CrP4, (001) film, about 11 Å thick / DFT (r2SCAN) (remark: doubtful) / calculated E_gap: 0.0 eV
tetragonal rubidium strontium antimonide (RbSrSb) (space group P4/nmm), (100) slab, 8.4 Å film / TASK / calculated lowest direct bandgap: 2.365 eV
monoclinic rubidium iron oxide (Rb₃FeO₃) (space group C2/m), In_{Fe} center, 1 in 4 / HISS / calculated largest gap near EF: 3.896 eV / calculated E_gap (HOMO-LUMO): 3.896 eV / total spin magnetic moment of the cell: 5 μB / maximum local spin moment: 3.941 μB
Zr2C, (001) film, about 9 Å thick, with V for the outermost Zr / DFT (r2SCAN) / density of states within about 0.2 eV of the Fermi energy: 0.819 states/eV per atom
(001) monoclinic MoO₆Si₂ surface (space group C2/c), 7.3 Å film / DFT (r2SCAN) / surface energy σ: 2.1 J m-2
MgC2 (space group P42/mnm), Be substituting for C, 1 in 32 / GW (G0W0@r2SCAN) / calculated largest gap near EF: 3.107 eV / calculated E_gap (HOMO-LUMO): 3.107 eV
tetragonal intermetallic LaY₂Sc₂ (space group P4/mbm) / vdW-DF3-opt1 (remark: doubtful: it includes the strain energy of another functional's geometry) / ΔHf: 0.1 eV per atom
monoclinic intermetallic Ca₃Ga₄Al₂ (space group C2/m), neutral Cᵢ center, 27-atom cell / DFT (r2SCAN) / maximum change in position of a host atom: 0.418 angstrom
tetragonal intermetallic Ti₂Ir₂Au (space group P4/mbm), Co_{Ir} center, 1 in 12 / hybrid DFT (HSE06) (remark: doubtful: it includes the strain energy of another functional's geometry) / substitution energy E_sub: 1.6 eV
Hf2WIrO8 (space group Cmmm), neutral Hf vacancy, 24-atom cell / DFT (PBEsol) / total spin magnetic moment of the cell: 2 μB / maximum local spin moment: 0.708 μB
(110) cubic intermetallic Ba₂AuCu surface (space group Fm3̄m), 8.2 Å film / DFT (PBEsol) (remark: doubtful) / density of states within about 0.2 eV of the Fermi energy: 0.997 states/eV per atom
tetragonal intermetallic ScZr₃Rh₁₂ (space group P4/mmm), neutral V_{Rh} center (site 3 of 5), 32-atom cell / r2SCAN+D3(BJ) / density of states within about 0.4 eV of the Fermi energy: 0.843 states/eV per atom
Y3Au2Al7 (space group R-3m) / DFT (r2SCAN) / density of states within about 0.4 eV of the Fermi energy: 0.348 states/eV per atom
orthorhombic intermetallic CaMgCu (space group Pbcm) / DFT (r2SCAN) / Debye temperature (elastic): 308.7 K
triclinic Sb₂SeTe₂ (space group P1̄), 2D slab, 2 layers / HSE06+D3 / ionization potential (IP): 5.1 eV
Lu2Si2O7 (space group P21/c) / DFT (PBEsol) / arithmetic mean of the Voigt and Reuss shear moduli: 69.66 GPa / VRH Young's modulus: 180.6 GPa / ν (Hill average): 0.296 / polycrystalline P-wave velocity: 6.168 km/s / S-wave velocity of the polycrystalline material: 3.319 km/s; vs measured: Lu2Si2O7 (beta (type C), C2/m): Young's modulus 198 GPa (ceramic, 300 K, nanoindentation)
rhombohedral ordered Cd₀.₈Hg₀.₂Se (space group R3m) / hybrid DFT (HSE06) / calculated lowest direct bandgap: 0.963 eV
(100) orthorhombic intermetallic MgNiIn surface (space group Pnma), 8.5 Å film / HSE12s+SOC / density of states within about 0.2 eV of the Fermi energy: 0.527 states/eV per atom
tetragonal yttrium scandium selenide (YScSe₂) (space group P4/mmm), neutral Yᵢ center, 32-atom cell / DFT (r2SCAN) (remark: doubtful: a label or description may not fit the structure that was computed) / density of states within about 0.4 eV of the Fermi energy: 0.496 states/eV per atom
rhombohedral intermetallic Sr₃LaMgIn₃ (space group R3m) / PET-MAD-S 1.6 (machine-learned potential) / S-wave velocity of the polycrystalline material: 1.964 km/s / Debye temperature (elastic): 202.7 K
(100) monoclinic intermetallic LaAg₅Zn₇ surface (space group C2), 4.6 Å film / DFT-LDA (remark: doubtful: it includes the strain energy of another functional's geometry) / surface energy σ: 1.3 J m-2
Fe2Te (space group P-3m1), Ru substituting for Fe (10-fold site), 1 in 16 / DFT-LDA / density of states within about 0.4 eV of the Fermi energy: 1.059 states/eV per atom / spin polarisation near the Fermi level: -25.97 % / total spin magnetic moment of the cell: 31.8 μB / maximum local spin moment: 2.295 μB
NaPSe3 (space group C2/m), (010) surface, 7.7 Å film / DFT (r2SCAN) / ionization potential (IP): 4.7 eV
MgPb4Se5 (space group C2/m), (100) surface, 18.3 Å film / HISS+SOC / calculated E_gap: 0.9 eV